Computed values

At the rev-vdW-DF2 level, SnO (Pca2<sub>1</sub>, No. 29) (-1.5% uniaxial strain parallel to [100]) shows a volume of 19.2 Å^3/atom. Experiment gives unstrained SnO (P4/nmm) a volume of 17.46 Å³/atom (diffraction).
At the r2SCAN meta-GGA level, Y6WO12 (R-3) (-1% uniaxial strain along [0001]) shows an E<sub>strained</sub> − E<sub>unstrained</sub> of 1.027 meV atom⁻¹ and a stress along the uniaxial loading direction (positive for tension) of -2.301 GPa.
At the HSE06 hybrid DFT level, CsK<sub>3</sub>Cl<sub>8</sub>F<sub>4</sub> (I4/mmm, No. 139) shows an electron effective mass m* of 0.62 m_e.
According to DFT (PBEsol), Ga<sub>4</sub>NP<sub>3</sub> (P3m1, No. 156) (ε = +2% along [1-100], all other strain components zero) has an E<sub>strained</sub> − E<sub>unstrained</sub> of 3.240 meV atom⁻¹ and a stress along the uniaxial loading direction (positive for tension) of 2.933 GPa.